First-principles data

| Crystal | Symmetry | Case | Functional | Remark | Result | experimental value |
|---|---|---|---|---|---|---|
| K3NaZn2Sn2 | Pm | - | r2SCAN+rVV10 | - | calculated widest gap near the Fermi level 0.299 eV; calculated gap between filled and empty levels 0.299 eV | - |
| Ge3Si2 | Imm2 | Al_{Si} defect (site 2 of 4), on 1 of 20 sublattice sites | DFT (r2SCAN) | - | calculated widest gap near the Fermi level 0.492 eV; calculated gap between filled and empty levels 0.000 eV | Si0.4Ge0.6 (alloy, amorphous): optical gap = 1.53 eV (film, hydrogenated (about 10 at.% H), E04 gap (absorption 10^4 cm-1), photothermal deflection spectroscopy) |
| In7P6As | C2 | neutral H_{i} defect, periodic cell with 28 atoms | DFT (r2SCAN) | - | calculated widest gap near the Fermi level 0.888 eV; calculated gap between filled and empty levels 0.000 eV | - |
| NaLiSeO4 | I-4 | - | GW (G0W0@HSE06) | - | calculated widest gap near the Fermi level 8.230 eV; calculated gap between filled and empty levels 8.230 eV | - |
| K2FeO6I | Fm-3m | - | AM05+U | not the ground state | calculated widest gap near the Fermi level 0.270 eV; calculated gap between filled and empty levels 0.270 eV | - |
| thallium aluminum molybdate | P-3m1 | - | hybrid DFT (HSE06) | - | calculated widest gap near the Fermi level 5.567 eV; calculated gap between filled and empty levels 5.567 eV | - |
| Si2N2O | Cmc21 | Nb substituting for Si, 1 in 16 | PBEsol+SOC | - | calculated widest gap near the Fermi level 2.832 eV; calculated gap between filled and empty levels 0.418 eV | - |
| ZnIn2SiO6 | R-3 | Sn_{Si} defect, on 1 of 4 sublattice sites | evGW@r2SCAN | - | calculated widest gap near the Fermi level 3.357 eV; calculated gap between filled and empty levels 3.357 eV | - |
| Sr2RuRhO6 | R-3 | neutral V_{O} defect, periodic cell with 30 atoms | r2SCAN50 | doubtful | calculated widest gap near the Fermi level 4.710 eV; calculated gap between filled and empty levels 4.710 eV; net spin moment of the cell 9 μB; largest spin moment on one atom 2.877 μB | - |
| Pb7S3Se4 | C2/m | neutral V_{S} defect (site 2 of 2), periodic cell with 28 atoms | B3LYP | - | calculated widest gap near the Fermi level 0.901 eV; calculated gap between filled and empty levels 0.901 eV | - |
| Zn2SiO4 | I-42d | B substituting for Zn, 1 in 12 | r2SCAN+D4 | - | calculated widest gap near the Fermi level 3.260 eV; calculated gap between filled and empty levels 0.000 eV | undoped Zn2SiO4 (willemite, R-3): band gap = 5.4 eV |
| zirconia | P42/nmc | Au_{Zr} defect, on 1 of 16 sublattice sites | HSE03 | doubtful | calculated widest gap near the Fermi level 1.798 eV | undoped ZrO2 (tetragonal, P42/nmc): band gap = 5.8 eV |
| Ga6N5P | R3 | neutral P_{Ga} defect (site 4 of 4), periodic cell with 24 atoms | DD-r2SCANH | - | calculated widest gap near the Fermi level 1.569 eV; calculated gap between filled and empty levels 1.569 eV | - |
| CsRbAuP | Amm2 | neutral Au_{Cs} defect, periodic cell with 32 atoms | DFT (LDA) | - | calculated widest gap near the Fermi level 0.705 eV; calculated gap between filled and empty levels 0.705 eV | - |
| Mg5P8 | C2/m | Ca substituting for Mg (site 3 of 3), 1 in 10 | hybrid DFT (HSE06) | - | calculated widest gap near the Fermi level 1.273 eV; calculated gap between filled and empty levels 1.273 eV | - |
| lithium orthoniobate | I-43m | Y_{Nb} defect, on 1 of 4 sublattice sites | hybrid DFT (HSE06) | - | calculated widest gap near the Fermi level 3.811 eV; calculated gap between filled and empty levels 0.682 eV; net spin moment of the cell 2 μB; largest spin moment on one atom 0.575 μB | - |
| M'-type lutetium tantalate | - | In_{Lu} defect, on 1 of 4 sublattice sites | hybrid DFT (HSE06) | - | calculated widest gap near the Fermi level 5.535 eV; calculated gap between filled and empty levels 5.535 eV | - |
| monoclinic lanthanum phosphate | - | N_{O} defect (site 2 of 4), on 1 of 16 sublattice sites | hybrid DFT (HSE06) | - | calculated widest gap near the Fermi level 3.828 eV; calculated gap between filled and empty levels 2.718 eV; net spin moment of the cell 1 μB; largest spin moment on one atom 0.562 μB | undoped LaPO4 (P21/c): optical gap = 8.0 eV (host exciton creation energy near 10 K) |
| SrH2PbO2Br2 | Cm | - | DFT (r2SCAN) | - | calculated widest gap near the Fermi level 3.681 eV; calculated gap between filled and empty levels 3.681 eV | - |
| BaSrMnO4 | I4mm | Pb_{Sr} defect, on 1 of 4 sublattice sites | hybrid DFT (HSE06) | - | calculated widest gap near the Fermi level 1.737 eV; calculated gap between filled and empty levels 1.737 eV; net spin moment of the cell 0.000 μB; largest spin moment on one atom 2.719 μB | - |
| MgBiO3 | R3 | Pb_{Bi} defect (site 1 of 2), doped with 7.14% lead | LAK | - | calculated widest gap near the Fermi level 0.746 eV; calculated gap between filled and empty levels 0.000 eV | - |
| Ga3Al4P4As3 | R3m | Te_{P} defect (site 2 of 4), on 1 of 12 sublattice sites | hybrid DFT (HSE06) | - | calculated widest gap near the Fermi level 1.748 eV; calculated gap between filled and empty levels 0.000 eV | - |
| GeSiO4 | I-4 | In_{Si} defect, doped with 20% indium | r2SCAN+rVV10 | - | calculated widest gap near the Fermi level 4.460 eV; calculated gap between filled and empty levels 0.150 eV | - |
| KTlO2 | R-3m | - | hybrid DFT (HSE06) | - | calculated widest gap near the Fermi level 2.114 eV; calculated gap between filled and empty levels 2.114 eV | - |